In experiments on unstrained AgCl (Fm-3m), the band gap is 3.2 eV (298 K). rSCAN gives rock-salt AgCl [Fm-3m] (+1.5% uniaxial strain along [110]) a theoretical band-gap energy of 1.37 eV.
GFN1-xTB (tight binding) predicts that AlGa5N6 [No. 156] has an atomic volume of 12.9 Å3/atom.
MACE-MPA-0 (machine-learned potential) gives B2NP [P3m1] (remark: without LO-TO splitting) an ω_max(Γ) of 731 cm^-1.
WC gives TiZrS2Se2 [No. 164] a near-Fermi-level density of states (DOS, window half-width ≈ 0.2 eV) of 0.175 states/eV per atom.
GGA-PBE predicts that Sn3As4 [P63/m] has an atomic volume of 33.7 Å3/atom.
GGA-PBE gives double perovskite OsCdBa2O6 a formation enthalpy of -1.83 eV per atom.
GGA-PBE gives Hg2Cd2SeTe3 [No. 8] (+1.12% shear strain between [100] and [010]) a ΔE vs. the undeformed cell of 0.148 meV per atom and a shear stress component of 0.121 GPa.
LDA gives Ta2NbP3 [Ima2] a mass density of 8.808 g/cm^3, a ⟨d_NN⟩ of 2.403 angstrom, an a-axis length of 6.388 angstrom, a cell parameter along the b axis of 10.58 angstrom, a length of lattice vector c of 6.112 angstrom and an average distance from the P site to its 5 nearest neighbors of 2.455 angstrom.
SevenNet-l3i5+D3(BJ) (machine-learned potential) gives Al2GaInO6 [No. 146] a shear modulus (VRH average) of 96.98 GPa, an E_Hill of 251.1 GPa, an elastic tensor component C11 of 369.8 GPa, an elastic tensor component C12 of 167.3 GPa, an elastic tensor component C13 of 113.1 GPa and an elastic tensor component C33 of 322.1 GPa.
SevenNet-0 (machine-learned potential) gives Pb2HfZrO6 [I4mm] (remark: without LO-TO splitting) an ω_max(Γ) of 780 cm^-1.
PW91 gives NiCoNa2O4 [No. 164] (remark: doubtful: it includes the strain energy of another functional's geometry) a formation enthalpy of -1.29 eV per atom.
RPBE predicts that Ga3AlO6 [Cm] (+1% biaxial strain in the (100) plane) has a m_h* (harmonic average over directions) of 3.584 m0.
r²SCAN predicts that a sheet of AlGaCdS4 (on the lattice of AlGaMgS4) has a near-Fermi-level density of states (DOS, window half-width ≈ 0.2 eV) of 0.244 states/eV per atom.
GGA-PBEsol predicts that MgTe [P63mc] has an atomic volume of 33.4 Å3/atom.
GGA-PBE predicts that Sn8Mn4Y [No. 139] has an a-axis length of 9.861 angstrom and a length of lattice vector c of 5.880 angstrom.
In experiments on Al (fcc, Fm-3m), the shear modulus is 27 GPa and the Young's modulus is 72 GPa (293 K). PET-MAD-S 1.6 (machine-learned potential) predicts that hcp Al [P63/mmc] (started as hcp) has a shear modulus (VRH average) of 30.12 GPa, an E_Hill of 80.92 GPa, an elastic tensor component C11 of 148.2 GPa, an elastic tensor component C12 of 75.10 GPa, an elastic tensor component C13 of 43.36 GPa and an elastic tensor component C33 of 155.7 GPa.
PET-OMat-S (machine-learned potential) predicts that Nb5C2N3 [No. 12] has a bulk modulus K of 282 GPa.
In the lab, PbS (Fm-3m) shows a shear modulus of 27.9 GPa (isotropic average of measured elastic constants), a Young's modulus of 70.4 GPa (ultrasonic pulse echo), a C11 of 127 GPa (rock salt, 300 K), a C12 of 29.8 GPa (galena, single crystal, 298 K) and a C44 of 23 GPa (300 K). GGA-PBEsol gives galena (PbS) a shear modulus (VRH average) of 33.21 GPa, an E_Hill of 84.11 GPa, an elastic tensor component C11 of 148.9 GPa, an elastic tensor component C12 of 15.55 GPa and an elastic tensor component C44 of 19.98 GPa.
When Pt3V (Pm-3m) is measured, the volume is 14.49 Å³/atom (diffraction). MEAM (force field) predicts that Cu3Au-type Pt3V has an atomic volume of 14.4 Å3/atom.
In experiments on CdSe (P63mc), the electronic permittivity is 6.1 (wurtzite, averaged) and the refractive index is 2.5 (infrared transparency range). PBE+D3(BJ) predicts that wurtzite CdSe [No. 186] (remark: doubtful) has a ⟨ε_∞⟩ of 8.070 and a directionally averaged long-wavelength refractive index of 2.841.
PET-OMat-S+D3(BJ) (machine-learned potential) gives GaInSeTe [No. 187] an elastic tensor component C44 of 7.89 GPa and a Poisson's ratio from the Hill-averaged bulk and shear moduli of 0.280.
EAM (force field) gives FeCoPtNi [Pmmm] (+1.6% biaxial strain in the (010) plane, other dimensions held) a ΔE vs. the undeformed cell of 6.948 meV per atom and a mean biaxial stress (tension positive) of 5.720 GPa.
PET-OMat-S (machine-learned potential) predicts that GaFeMnAs [No. 4] (+1.5% biaxial strain in the (010) plane) has a ΔE vs. the undeformed cell of 3.773 meV per atom and a mean biaxial stress (tension positive) of 2.976 GPa.
MACE-MPA-0 (machine-learned potential) gives Cd4TiCaSb4 [No. 10] a bulk modulus K of 43 GPa.